Simulation summary

Task: estimate the rev-vdW-DF2 result for Bi4GeTe7 in P-3m1, #164 (+3.6% uniaxial strain along [11-20]) (remark: doubtful: the gap is so narrow that the bands may be inverted).
Answer: hole conductivity effective mass (directional harmonic mean) 0.080 m_e

Q: What does PBEsol give for GeSn2Te3 in P-3m1, #164 (-1.2% uniaxial strain along [1-100])?
A: The energy difference ΔE with respect to the unstrained lattice is 0.381 meV per atom and the uniaxial stress (+ tensile, − compressive) is -0.483 GPa.

Q: What does r²SCAN give for NaCl-type lithium hydride (+1.5% uniaxial strain along [110])?
A: The energy difference ΔE with respect to the unstrained lattice is 0.532 meV per atom and the uniaxial stress (+ tensile, − compressive) is 1.393 GPa.

Q: What does LDA give for Ge2SiN4 in I-42d (+2% biaxial strain in the (001) plane)?
A: The effective mass of electrons is 0.33 m_e.

Q: What does MS2 give for AsKMg in P4/nmm, #129 (-1.5% biaxial strain in the (100) plane)?
A: The calculated smallest direct gap is 1.741 eV.

Task: estimate the rev-vdW-DF2 result for Cd2Sc2InGaO8 in C2/m (-1% biaxial strain in the (010) plane) (remark: doubtful).
Answer: hole conductivity effective mass (directional harmonic mean) 1.507 m_e

Task: estimate the MACE-MPA-0+D3(BJ) (machine-learned potential) result for CaMg2Sb2 in P-3m1, #164 (-1.2% uniaxial strain along [1-100]).
Answer: volume 27.4 Å3/atom
In experiments on unstrained CaMg2Sb2 (P-3m1), the volume is 28.51 Å³/atom (diffraction).

Task: estimate the GW (G0W0 from PBEsol) result for O6Pb2SnTi in R3m, #160.
Answer: calculated smallest direct gap 3.731 eV

Task: estimate the SevenNet-0 (machine-learned potential) result for Mg3CdZn2Te6 in Pm.
Answer: ΔEf -0.69 eV per atom

Task: estimate the LDA (VWN) result for TiSiC2 in R3m.
Answer: hole conductivity effective mass (directional harmonic mean) 1.381 m_e

Task: estimate the HSE06@PBE result for BClN2Na4 in P4/mmm, #123.
Answer: calculated smallest direct gap 2.082 eV

Q: What does PBE give for Hf3N4Nb in P2/m, #10?
A: The volume is 11.5 Å3/atom.

Q: What does PBE give for Al2CoNi in P4/mmm, #123 (-1.2% biaxial strain in the (110) plane)?
A: The lattice strain perpendicular to the (110) planes is 1.790 %.

Task: estimate the PBE+U result for Cu2EuP4 in Fddd, #70.
Answer: ΔEf -0.47 eV per atom

Task: estimate the HSE06+D3(BJ) result for Bi4Sb2Te5Se in P3m1 (+3% biaxial strain in the (0001) plane).
Answer: calculated energy gap 0.00 eV

Task: estimate the PBE result for HfO8Si3 in Fmm2, #42 (at 6 GPa).
Answer: volume 19.4 Å3/atom

Q: What does PBEsol give for potassium iodide (KI) in Pm-3m, #221 (+2.4% biaxial strain in the (110) plane, other dimensions held)?
A: The minimum optical phonon frequency ω_min at the Γ point (imaginary modes negative) is 57.62 cm^-1, the mean electronic dielectric constant ε∞ is 3.306 and the direction-averaged n(0) is 1.818.
Experiment gives unstrained KI (Fm-3m) an electronic permittivity of 2.65 (square of refractive index) and a refractive index of 1.6664 (at 589 nm, 293 K, relative to air).

Task: estimate the PBE result for ordered Sn0.125Ge0.875 in R3, #146 (+1.2% biaxial strain in the (0001) plane).
Answer: lattice strain perpendicular to the (0001) planes -1.102 %

Task: estimate the rigid-ion Morse (force field) result for BaCu2O2 in I41/amd, #141 (-1.5% biaxial strain in the (100) plane).
Answer: energy difference ΔE with respect to the unstrained lattice 3.542 meV per atom and average in-plane stress (tensile positive) -2.447 GPa

Q: What does PBE+D3(BJ) give for AlSn in P-6m2, #187 (remark: doubtful)?
A: The energy difference ΔE with respect to the C2/m phase is 78.20 meV per atom.

Q: What does MACE-MPA-0 (machine-learned potential) give for ordered In0.8Ga0.2P0.2Sb0.8 in Cm, #8?
A: The volume is 32.6 Å3/atom.

Q: What does PBE give for AgSbSeTe in P3m1, #156 (-1% biaxial strain in the (0001) plane)?
A: The energy difference ΔE with respect to the unstrained lattice is 1.285 meV per atom and the average in-plane stress (tensile positive) is -0.771 GPa.

Task: estimate the r²SCAN result for an ultrathin sheet of ordered MoS0.5Se1.5 (+1.6% biaxial strain in its plane).
Answer: calculated smallest direct gap 1.415 eV

Q: What does PBEsol give for ordered Hf0.25Zr0.5Ti0.25O2 in C222, #21 (-0.8% uniaxial strain along [001])?
A: The cell parameter a is 5.581 Å, the cell length b is 10.42 Å, the c lattice constant is 5.520 Å, the theoretical density is 5.553 g cm⁻³, the average nearest-neighbor distance ⟨dNN⟩ is 2.003 Å and the shortest Zr–neighbor distance in the first coordination shell is 2.029 Å.

Task: estimate the PBEsol result for Cl6CsRbTlY in F-43m, #216.
Answer: calculated energy gap 3.81 eV

Q: What does PET-OMat-S (machine-learned potential) give for ordered Sn0.1Si0.4Ge0.5 in I-4, #82?
A: The B0 is 65 GPa.

Q: What does LDA give for AsFe2Ga in P21, #4 (+1% biaxial strain in the (001) plane)?
A: The density of states within about 0.2 eV of the Fermi energy is 1.141 states/eV per atom, the energy difference ΔE with respect to the unstrained lattice is 2.189 meV per atom and the average in-plane stress (tensile positive) is 2.920 GPa.

Q: What does MACE-MPA-0 (machine-learned potential) give for CoZrP2 in P4/nmm (remark: without LO-TO splitting)?
A: The highest-frequency Γ mode without LO–TO splitting is 360 cm^-1.

Q: What does MACE-MPA-0 (machine-learned potential) give for cadmium ferrite (CdFe2O4) in I41/amd, #141 (remark: doubtful)?
A: The B0 is 148 GPa.

Q: What does PBEsol give for AgF in Pm-3m?
A: The ⟨vF⟩ is 1.945 10⁵ m/s.

Q: What does PBEsol give for kieserite-type MgH2SeO5 in C2/c?
A: The volume is 10.7 Å3/atom.

Task: estimate the GW (G0W0 from LDA) result for ordered Mg0.5Hg0.5I2 in P-4m2, #115 (-0.75% biaxial strain in the (001) plane).
Answer: calculated smallest direct gap 2.927 eV